Task: estimate the HSE06 result for Zn2EuSb2 in P-3m1.
Answer: total magnetic moment per atom 1.40 Bohr magnetons per atom
In experiments on Zn2EuSb2 (P-3m1), the saturation moment per atom is 1.44 μB (trigonal CaAl2Si2-type, single crystal, in a saturating field, 2 K, SQUID magnetometry).

Q: What does r2SCAN give for Sm3S4 in I-43d?
A: The total magnetic moment per atom is 2.29 Bohr magnetons per atom.